Formula	Space group	System	lab value	Method	Remark	Result
ordered WSe<sub>1.5</sub>S<sub>0.5</sub>	-	sheet, +2.4% biaxial strain in its plane	-	Stillinger-Weber (force field)	-	E<sub>strain</sub> 16.00 meV/atom; mean in-plane stress (σ<sub>xx</sub> + σ<sub>yy</sub>)/2 (negative in compression) 3.333 N/m
Al<sub>2</sub>O<sub>6</sub>ScY	P-3m1	-2.4% biaxial strain in the (10-10) plane	-	DFT-r2SCAN	-	E<sub>strain</sub> 13.40 meV/atom; mean in-plane stress σ<sub>∥</sub> (positive = tensile) -8.010 GPa
Fe<sub>4</sub>Si<sub>6</sub>V<sub>2</sub>Y	Cmcm	-	-	DFT-PBE	-	maximum site-projected spin moment 1.600 μ_B
Mg<sub>2</sub>NbO<sub>6</sub>Y	Cc	-	-	DFT-PBE	doubtful	m<sub>e</sub>* 4.43 m₀
Mg6WSO12	R-3	-	-	DFT-PBEsol	-	wavenumber of the lowest-lying optical phonon at the Brillouin zone centre (negative if imaginary) 149.1 cm⁻¹
Ag<sub>2</sub>Au<sub>3</sub>Pd<sub>4</sub>Sn<sub>3</sub>	P-3m1	-	-	DFT-PBEsol	-	density of electronic states g(E) within roughly 0.4 eV on either side of the Fermi level 0.395 states/eV per atom
BiSi3	Im-3m	-1% biaxial strain in the (001) plane	-	DFT-PBEsol	-	density of electronic states g(E) within roughly 0.2 eV on either side of the Fermi level 0.533 states/eV per atom; E<sub>strain</sub> 2.853 meV/atom; mean in-plane stress σ<sub>∥</sub> (positive = tensile) -2.292 GPa
ordered Zr<sub>0.5</sub>Ti<sub>0.5</sub>O<sub>2</sub>	I-4m2	+3% uniaxial strain along [001]	unstrained Zr0.5Ti0.5O2 (alloy, Pbcn): band gap = 3.65 eV (diffuse reflectance at room temperature)	GW (G0W0@PBEsol)	-	calculated energy gap 3.97 eV
Li<sub>4</sub>O<sub>6</sub>TiV	C2/c	-	-	PBE+U	-	magnetic moment per atom 0.08 μB per atom
ordered Hf<sub>0.75</sub>Zr<sub>0.25</sub>O<sub>2</sub>	Cmmm	-	-	MACE-MPA-0 (machine-learned potential)	-	formation energy -3.61 eV/atom
As<sub>4</sub>OSe	Pc	-	-	r2SCAN+D3(BJ)	-	density of electronic states g(E) within roughly 0.4 eV on either side of the Fermi level 0.315 states/eV per atom
ordered Hf<sub>0.25</sub>Zr<sub>0.75</sub>O<sub>2</sub>	Amm2	+1% biaxial strain in the (010) plane, other dimensions held	-	DFT-PBE	doubtful	hole effective mass (harmonic mean over directions) 1.237 m₀
Cu<sub>3</sub>F<sub>12</sub>FeNa<sub>4</sub>	Amm2	-	-	PBE+U	-	maximum site-projected spin moment 4.390 μ_B
W2Rh2C	R-3m	-2.25% biaxial strain in the (0001) plane, other dimensions held	-	PET-OMAD-S (machine-learned potential)	-	E<sub>strain</sub> 28.26 meV/atom; mean in-plane stress σ<sub>∥</sub> (positive = tensile) -16.53 GPa
As<sub>2</sub>Co<sub>2</sub>H<sub>2</sub>O<sub>10</sub>Pb	C2/m	-	-	DFT (LDA)	-	formation energy -1.35 eV/atom
InN<sub>5</sub>Sc<sub>3</sub>Y	Cm	+2.4% uniaxial strain along [010]	-	DFT (LDA)	-	m<sub>e</sub>* 0.41 m₀
ordered PbSn<sub>0.5</sub>Ge<sub>0.5</sub>S<sub>3</sub>	Amm2	-	-	DFT-PBEsol	-	m<sub>e</sub>* 0.21 m₀
rock-salt sodium fluoride	-	-	volume = 12.44 Å³/atom (303 K, diffraction)	DFT-r2SCAN	-	mean atomic volume 12.0 A^3/atom
Ba<sub>3</sub>C	P6<sub>3</sub>/mcm	+1% biaxial strain in the (0001) plane, other dimensions held	-	DFT-PBE	-	density of electronic states g(E) within roughly 0.2 eV on either side of the Fermi level 0.949 states/eV per atom
AlNbO2Se2	Cmmm	-	-	PET-OMat-S (machine-learned potential)	-	wavenumber of the lowest-lying optical phonon at the Brillouin zone centre (negative if imaginary) 34.79 cm⁻¹
Mg2TiGeO6	R3	-1% uniaxial strain along [0001]	-	DFT (LDA)	-	m<sub>e</sub>* 1.40 m₀
GaGe	F-43m	on the lattice of SnGe	-	DFT-PBE	-	calculated energy gap 0.00 eV
NaCl-type lanthanum monophosphide	-	-	-	DFT-PBEsol	without LO-TO splitting	ω<sub>max</sub>(Γ) 170 cm⁻¹
CaH<sub>8</sub>Mg<sub>3</sub>	Immm	at 1.5 GPa	-	DFT-PBEsol	-	a 6.320 Å; unit-cell parameter b 6.278 Å; unit cell dimension c 6.581 Å; crystal density 1.540 g/cc; average nearest-neighbor distance ⟨d<sub>NN</sub>⟩ 1.936 Å; shortest center-to-vertex distance in the H coordination polyhedron 1.879 Å